DFT results

According to HSE06, orthorhombic CaLaIn4 [Imm2] (-3% axial strain in the [100] direction) has a calculated energy band gap of 0.00 eV.
At the PBEsol level, tetragonal Sc3InN4 [I4/mmm] (+1% axial strain in the [001] direction) shows an atomic volume of 11.6 Å³ per atom.
According to MACE-MPA-0+D3(BJ) (machine-learned potential), triclinic Si2Sb2TeSe5 [P1] has an enthalpy of formation of -0.30 eV/atom.
At the MACE-MPA-0 (machine-learned potential) level, CrCu3TeSe3 [R3m] shows a G_Hill of 14.87 GPa, an E_VRH of 37.12 GPa, a maximum phonon frequency at Γ (simulation cell) of 292.0 cm-1, a formation energy referenced to the P-43m phases of CrCu3Se4 and CrCu3Te4 of -4.667 meV per atom, a polycrystalline Poisson's ratio ν (Hill average) of 0.248 and a polycrystalline longitudinal elastic wave velocity v_l of 2.912 km/s.
According to OFR2, tetragonal Hg2SiS4 [I-42m] has a calculated energy band gap of 1.32 eV.
At the HSE06 level, tetragonal MgZn2O3 [I-4m2] (+1% isotropic strain within the (001) plane) shows a calculated E_g (direct) of 3.175 eV. Experimentally, MgZn2O3 (alloy, P63mc) has a band gap of 3.99 eV (film, optical transmission).
At the HSE06 level, monoclinic ZnBr3 [C2] shows a calculated energy band gap of 3.62 eV.
At the PET-OMat-S (machine-learned potential) level, L12 Pt3Ag (+0.8% axial strain in the [001] direction) shows an atomic volume of 16.0 Å³ per atom. In experiments on unstrained Pt3Ag (Pm-3m), the volume is 14.83 Å³/atom (diffraction).
According to SevenNet-l3i5 (machine-learned potential), tetragonal VPt4 [I4/m] has a lowest optical phonon frequency at Γ (imaginary shown as negative) of 73.44 cm-1.
According to AM05, K2NiF4-type Sr2VO4 ((100) plane strained biaxially by +2.4%, remaining dimensions unchanged) has a net spin moment of 0.12 μB per atom.
According to PBEsol, tetragonal MgZnO2 [P4/nmm] (-2% isotropic strain within the (001) plane) has an atomic volume of 9.3 Å³ per atom.
At the r2SCAN+D3(BJ) level, trigonal TaPt2SSe5 [P3m1] (+1.6% isotropic strain within the (0001) plane) (remark: without LO-TO splitting) shows a maximum zone-center phonon frequency (no LO-TO splitting) of 321 cm-1.
At the r2SCAN+D3(BJ)+SOC level, orthorhombic BaSrMg4 [Imm2] shows an average DOS within approximately ±0.2 eV of the Fermi level of 0.785 states/eV per atom.
At the PBEsol level, GeSiC [Imm2] shows an atomic volume of 14.1 Å³ per atom.
At the r2SCAN level, W4S3Se5 [P3m1] (+1.2% biaxial strain in the (0001) plane) shows a calculated energy band gap of 0.37 eV.
At the LDA level, ZrCo3Al2 [P4/mmm] shows a calculated energy band gap of 0.00 eV.
According to PBEsol, hexagonal KTlGe [P-6m2] has an atomic volume of 33.0 Å³ per atom.
At the PET-OMat-S (machine-learned potential) level, rhombohedral MgCdSeTe [R3m] shows a G_Hill of 13.82 GPa, an E_VRH of 37.02 GPa, a C11 of 61.69 GPa, a C12 of 29.53 GPa, a C13 of 24.85 GPa and a C33 of 63.45 GPa.
According to rVV10, L12 AlCu3 [Pm-3m] has an enthalpy of formation of -0.17 eV/atom. Experimentally, AlCu3 (phase not stated) has a formation enthalpy of -16.8 kcal/mol (298 K).
At the PET-OMat-S (machine-learned potential) level, trigonal BaSrPd2P2 [P-3m1] shows a C44 of 25.84 GPa, a polycrystalline Poisson's ratio ν (Hill average) of 0.329, a polycrystalline longitudinal elastic wave velocity v_l of 4.203 km/s, an aggregate shear-wave velocity V_S of 2.120 km/s and an elastic Debye temperature θ_D of 246.6 K.
At the WC level, trigonal Mn2NiPt9 [P-3m1] (+2.4% isotropic strain within the (0001) plane) shows a net spin moment of 0.78 μB per atom.
At the r2SCAN level, trigonal CsHgBiF6 [P3] shows an atomic volume of 15.9 Å³ per atom.
At the HSE06 level, trigonal ZnTiTeO6 [P312] shows a calculated E_g (direct) of 3.885 eV.
At the PBEsol level, trigonal LaInCu2O4 [P-3m1] shows a C13 of 90.56 GPa, a C33 of 240.7 GPa, a C44 of 10.14 GPa, a polycrystalline Poisson's ratio ν (Hill average) of 0.404, a polycrystalline longitudinal elastic wave velocity v_l of 4.954 km/s and an aggregate shear-wave velocity V_S of 1.992 km/s.